At the hybrid DFT (HSE06) level, rhombohedral CoZrF₆ (R3̄) shows a computed band gap of 4.9 eV.

At the AM05 level, rhombohedral YCdInO₄ (R3m) (on the lattice of ScCdInO4) shows a computed band gap of 1.4 eV.

According to Hartree-Fock, GaAl2P2As (I-4m2) (+1.5% biaxial strain in the (001) plane) has a computed band gap of 7.4 eV.

According to HSEsol, trigonal SnGe₃ (P3m1) has a computed band gap of 0.0 eV.

At the hybrid DFT (HSE06) level, WNb5 (Cmmm) shows a computed band gap of 0.0 eV.

At the DFT (PBEsol) level, orthorhombic CaScNi₂Al₄ (Amm2) shows a computed band gap of 0.0 eV.

According to HISS, tetragonal MnZnSn (P4/nmm) (remark: not the ground state) has a computed band gap of 0.0 eV.

According to DFT (r2SCAN), stannite Cu₂CoSnSe₄ has a computed band gap of 0.0 eV.

According to hybrid DFT (HSE06), tetragonal TmBi₂O₄I (P4/mmm) (remark: doubtful) has a computed band gap of 2.2 eV.

According to HSE06+D3(BJ), monoclinic Sn₂PtS₄Se₂ (C2/m) (+1% biaxial strain in the (100) plane, other dimensions held) has a computed band gap of 1.1 eV.

At the DFT (LDA) level, cubic V₄Co₄SiGe₃ (P4̄3m) (at 16 GPa) shows a computed band gap of 0.6 eV.

At the optB88-vdW level, tetragonal Ag₅Y (P4/mmm) shows a computed band gap of 0.0 eV.

According to GW (G₀W₀@PBE), tetragonal Ca₂SSe (P4̄m2) has a computed band gap of 4.5 eV.

At the r²SCAN+SOC level, tetragonal NbRu₅Si₄ (P4/mmm) shows a computed band gap of 0.0 eV.

At the hybrid DFT (HSE06) level, pyrochlore Ca₂Ta₂O₇ (at 7.5 GPa) shows a computed band gap of 3.8 eV.

According to SCAN+rVV10, monoclinic Hf₃S₂Se₂Te₂ (C2/m) has a computed band gap of 0.0 eV.

At the hybrid DFT (HSE06) level, Cd2Hg5Te7 (R3m) shows a computed band gap of 0.2 eV.

At the PBE0 level, tetragonal InGaAlBN₄ (I4̄) shows a computed band gap of 3.9 eV.

At the hybrid DFT (HSE06) level, tetragonal Cu₃AsTe₄ (I4̄2m) (+2% uniaxial strain along [100]) shows a computed band gap of 0.0 eV.

According to hybrid DFT (HSE06), orthorhombic MgGeAs₂ (Pna2₁) has a computed band gap of 1.6 eV.

At the rSCAN level, CaNiLiGa (R3m) (on the lattice of SrNiLiGa) shows a computed band gap of 0.0 eV.

At the hybrid DFT (HSE06) level, hexagonal Pd₅Mg (P6̄2m) shows a computed band gap of 0.0 eV.

According to hybrid DFT (HSE06), Sc2CuAgSe4 (Cm) (at 1.5 GPa) has a computed band gap of 1.8 eV.

At the DFT (LDA) level, tetragonal ScZr₂Al (I4̄m2) shows a computed band gap of 0.0 eV.

At the hybrid DFT (HSE06) level, In2Al3Sb5 (Imm2) shows a computed band gap of 1.4 eV.

At the PBE0+SOC level, trigonal InCdGaF₆ (P312) (+2.4% biaxial strain in the (0001) plane) shows a computed band gap of 4.3 eV.

According to DFT (LDA), LiC2O2 (C2/m) has a computed band gap of 2.2 eV.

According to DD-r²SCANH, rhombohedral LuBiO₃ (R3c) has a computed band gap of 4.9 eV.

In experiments on ZnO0.5S0.5 (alloy), the band gap is 2.6 eV (films by pulsed laser deposition and ALD). At the M06-2X level, Zn2SO (Pmc21) shows a computed band gap of 5.2 eV.

In experiments on ZnV2O6 (C2/m) at ambient pressure, the band gap is 2.09 eV (powder, diffuse reflectance). According to DFT (PBEsol), orthorhombic ZnV₂O₆ (Amm2) (at 2 GPa) has a computed band gap of 1.5 eV.

At the hybrid DFT (HSE06) level, trigonal Zn₂SSe (P3m1) shows a computed band gap of 2.7 eV.

At the HISS level, cubic MgZrIrIn (F4̄3m) (+3% uniaxial strain along [110], other dimensions held) shows a computed band gap of 1.1 eV.